First-principles data

formula	space group	theory	remark	net magnetic moment μ [μB per atom]	experimental value
ErVO4	I41/amd	r²SCAN+U	4f moments left out	0.0	-
Cr1 F4 Na2	P2₁/c	DFT-HSE06	the magnetic order is undecided	0.6	-
CoTi2O2(PO4)2	P21/c	r²SCAN+U	the magnetic order is undecided	0.2	-
Cd3 Se4 Zn1	I4̄2m	DFT-r2SCAN	-	0.0	-
stillwellite-type LaSiBO₅	P3₁	DFT-HSE06	-	0.0	-
C1 Si3 Zr5	P6₃/mcm	DFT-r2SCAN	-	0.0	-
Ge6 Mg1 Mn6	Cmmm	DFT-r2SCAN	the magnetic order is undecided	0.0	Ge6 Mg1 Mn6 (P6/mmm): saturation moment per atom 0.9385 μB (polycrystal, in a saturating field, 5 K, magnetisation at 9 T)
Ba1 In3 Pd1	I4mm	r²SCAN+rVV10	-	0.0	-